Simulation summary

Crystal, Space group, Case, Functional, Result, measured
Ir2NiSi6, P-3m1, on the lattice of Co2NiSi6, GGA-PBEsol, theoretical bandgap energy 0.00 eV, -
IrNiCuAl, "F-43m, no. 216", -, HISS, softest optical mode frequency at q = 0 (negative if unstable) 189.1 1/cm, -
CuAlSe2, "Pm, no. 6", pressurized to 0.5 GPa, DFT-LDA, volume 19.7 Å^3/atom, CuAlSe2 (I-42d) at ambient pressure: volume 21.54 Å³/atom (diffraction)
MgTlO6Br, "P312, no. 149", same cell size and shape as MgTlO6I, MACE-MPA-0 (machine-learned potential), softest optical mode frequency at q = 0 (negative if unstable) 91.19 1/cm, -